First-principles data

At the HSE06 hybrid DFT level, RuCuAl (P4/nmm) (remark: without LO-TO splitting) shows a highest phonon wavenumber at q = 0 (without LO–TO splitting) of 327 cm^-1. At the DFT (PBEsol) level, In2NP (P3m1) (+1.5% biaxial strain in (0001), no Poisson relaxation) (remark: without LO-TO splitting) shows a highest phonon wavenumber at q = 0 (without LO–TO splitting) of 514 cm^-1. According to DFT (PBEsol), Nb3C (Immm) (remark: without LO-TO splitting) has a highest phonon wavenumber at q = 0 (without LO–TO splitting) of 715 cm^-1. According to DFT (PBEsol), Al2In2PAsSb2 (Fmm2) (remark: without LO-TO splitting) has a highest phonon wavenumber at q = 0 (without LO–TO splitting) of 363 cm^-1. According to DFT (PBEsol), Y2LuAlO6 (R-3) (under biaxial strain of -1% in the (10-10) plane) (remark: without LO-TO splitting) has a highest phonon wavenumber at q = 0 (without LO–TO splitting) of 694 cm^-1. At the PET-OMat-S (machine-learned potential) level, Sr2AuAl (R3m) (remark: without LO-TO splitting) shows a highest phonon wavenumber at q = 0 (without LO–TO splitting) of 244 cm^-1. According to r2SCAN meta-GGA, PdIn2 (I4/mcm) (remark: without LO-TO splitting) has a highest phonon wavenumber at q = 0 (without LO–TO splitting) of 197 cm^-1. According to r2SCAN meta-GGA, L21 MnCo2Ti (lattice parameters set to MnCo2Sn values) (remark: doubtful; without LO-TO splitting) has a highest phonon wavenumber at q = 0 (without LO–TO splitting) of 238 cm^-1. According to HSE06+D3(BJ), GeO2 (P-3m1) (remark: without LO-TO splitting) has a highest phonon wavenumber at q = 0 (without LO–TO splitting) of 640 cm^-1. Experiment gives GeO2 (rutile-type, P42/mnm) a highest zone-centre phonon of 873 cm⁻¹ (300 K, micro-Raman spectroscopy). At the r2SCAN meta-GGA level, CaCd2ZnTe4 (I-4) (remark: without LO-TO splitting) shows a highest phonon wavenumber at q = 0 (without LO–TO splitting) of 205 cm^-1. At the MACE-MPA-0 (machine-learned potential) level, Zr2MoCu (P4/mmm) (remark: without LO-TO splitting) shows a highest phonon wavenumber at q = 0 (without LO–TO splitting) of 170 cm^-1. According to DFT (PBEsol), SrSnHgO2Br2 (Cm) (remark: without LO-TO splitting) has a highest phonon wavenumber at q = 0 (without LO–TO splitting) of 539 cm^-1. At the DFT (PBEsol) level, Al3BN4 (P-43m) (under biaxial strain of -0.5% in the (110) plane) (remark: without LO-TO splitting) shows a highest phonon wavenumber at q = 0 (without LO–TO splitting) of 765 cm^-1. At the HSE06 hybrid DFT level, Cd5S3Te2 (I-4m2) (uniaxial [001] strain of -1.5%) (remark: without LO-TO splitting) shows a highest phonon wavenumber at q = 0 (without LO–TO splitting) of 263 cm^-1. At the DFT (PBEsol) level, CsHgInI6 (P312) (remark: without LO-TO splitting) shows a highest phonon wavenumber at q = 0 (without LO–TO splitting) of 144 cm^-1. According to r2SCAN meta-GGA, KSe (P6_3/mmc) (lattice parameters set to KTe values) (remark: without LO-TO splitting) has a highest phonon wavenumber at q = 0 (without LO–TO splitting) of 249 cm^-1. According to DFT (PBEsol), TaRhCoZn (I-4m2) (under an applied pressure of 20 GPa) (remark: without LO-TO splitting) has a highest phonon wavenumber at q = 0 (without LO–TO splitting) of 265 cm^-1. According to DFT (PBEsol), Ta2TiNi (P4mm) (remark: without LO-TO splitting) has a highest phonon wavenumber at q = 0 (without LO–TO splitting) of 248 cm^-1. According to Vashishta (force field), InP (under biaxial strain of -1% in the (110) plane) (remark: without LO-TO splitting) has a highest phonon wavenumber at q = 0 (without LO–TO splitting) of 331 cm^-1. In experiments on unstrained InP (zinc blende (B3), F-43m), the highest zone-centre phonon is 306.9 cm⁻¹ (confocal micro-Raman). At the HSE06 hybrid DFT level, AuIn2 (Fm-3m) (+1.6% uniaxial strain along [111], other dimensions held) (remark: without LO-TO splitting) shows a highest phonon wavenumber at q = 0 (without LO–TO splitting) of 114 cm^-1. According to DFT (PBEsol), MgCd2O3 (P-3m1) (+1.5% biaxial strain in the (0001) plane) (remark: without LO-TO splitting) has a highest phonon wavenumber at q = 0 (without LO–TO splitting) of 483 cm^-1. According to PET-MAD-S 1.6+D3(BJ) (machine-learned potential), Hf4ZrS6Se4 (P3m1) (remark: without LO-TO splitting) has a highest phonon wavenumber at q = 0 (without LO–TO splitting) of 326 cm^-1. According to DFT (PBEsol), Al3Ga2N4As (R3m) (remark: without LO-TO splitting) has a highest phonon wavenumber at q = 0 (without LO–TO splitting) of 783 cm^-1. At the GFN1-xTB (tight binding) level, Si (remark: without LO-TO splitting) shows a highest phonon wavenumber at q = 0 (without LO–TO splitting) of 440 cm^-1. Measurements on Si (Fd-3m) find a highest zone-centre phonon of 520 cm⁻¹ (Raman scattering). According to PET-MAD-S 1.6 (machine-learned potential), Ta4Al3 (P6/mmm) (remark: without LO-TO splitting) has a highest phonon wavenumber at q = 0 (without LO–TO splitting) of 537 cm^-1. At the PET-OMat-S (machine-learned potential) level, PdAl4Si (P4/mmm) (remark: without LO-TO splitting) shows a highest phonon wavenumber at q = 0 (without LO–TO splitting) of 310 cm^-1. According to DFT (PBEsol), Ga2Al2BAs5 (R3m) (+1.5% biaxial strain in the (10-10) plane) (remark: without LO-TO splitting) has a highest phonon wavenumber at q = 0 (without LO–TO splitting) of 609 cm^-1. At the HSEsol level, Hf2Ta3Pt (R-3m) (remark: without LO-TO splitting) shows a highest phonon wavenumber at q = 0 (without LO–TO splitting) of 249 cm^-1. According to r2SCAN meta-GGA, WCu3 (Pm-3m) (remark: without LO-TO splitting) has a highest phonon wavenumber at q = 0 (without LO–TO splitting) of 196 cm^-1. At the WC level, CsNaHgS2 (I-4m2) (remark: without LO-TO splitting) shows a highest phonon wavenumber at q = 0 (without LO–TO splitting) of 275 cm^-1. According to DFT (PBEsol), Ti4N3 (Cmmm) (uniaxially strained by -2.25% along [010], zero transverse strain) (remark: without LO-TO splitting) has a highest phonon wavenumber at q = 0 (without LO–TO splitting) of 671 cm^-1. According to HSE06 hybrid DFT, gamma-FeSi2 (under biaxial strain of +2.4% in the (001) plane) (remark: without LO-TO splitting) has a highest phonon wavenumber at q = 0 (without LO–TO splitting) of 324 cm^-1.